Calculated properties

According to HSE06@PBE, the (100) surface of β-Ga2O3 in C2/m (11.9 Å film) has a calculated smallest direct gap of 3.968 eV. When bulk Ga2O3 (β, C2/m) is measured, the smallest direct gap is 4.9 eV (ARPES).
At the HSE06@PBE level, a (010) slab of Cd3SSe2 in #44 (thickness t = 6.4 Å) shows a calculated smallest direct gap of 2.435 eV.
At the HSE06@PBE level, a nanosheet of 2H-molybdenum ditelluride (2L) shows a calculated smallest direct gap of 1.537 eV. Experiment gives MoTe2 (P63/mmc) a smallest direct gap of 1.06 eV (roughly, as the A exciton's energy, at an unstated temperature, by spectroscopic ellipsometry, on exfoliated multilayer flakes).
According to vdW-DF-C09, a nanosheet of Janus PtSSe in #156 (1-layer) has a calculated smallest direct gap of 1.662 eV.
According to LDA, PbZrBr6 in #149 has a calculated smallest direct gap of 2.559 eV.
At the r²SCAN level, a (100) slab of rutile titanium dioxide in #136 (thickness t = 9.2 Å) shows a calculated smallest direct gap of 2.834 eV. In the lab, bulk TiO2 (rutile, P42/mnm) shows a smallest direct gap of 3.2 eV.
At the SCAN level, cubic aluminum arsenide shows a calculated smallest direct gap of 2.271 eV. As measured, AlAs (F-43m) has a smallest direct gap of 2.9 eV (zinc blende, photoresponse of surface barrier contact).
At the GGA-PBE level, the (001) surface of MgSiO3 in C2/m (11.1 Å film) shows a calculated smallest direct gap of 2.589 eV. As measured, bulk MgSiO3 (enstatite, Pbca) has a band gap of 8.8 eV (300 K, normal-incidence specular reflectance).
According to optB86b-vdW, a (110) slab of cubic aluminum antimonide (thickness t = 4.4 Å) has a calculated smallest direct gap of 1.579 eV. Measurements on bulk AlSb (zincblende, F-43m) find a smallest direct gap of 2.22 eV (298 K, electroreflectance).
According to HSE, a (110) film of ZnGeAs2 (about 8 Å thick) has a calculated smallest direct gap of 1.534 eV.
According to HSE06@PBE, MgCd2C3N6 in C2/m has a calculated smallest direct gap of 3.764 eV.
According to GGA-PBE, a (10-10) slab of Al5GaAs6 in #157 (thickness t = 12.1 Å) has a calculated smallest direct gap of 1.688 eV.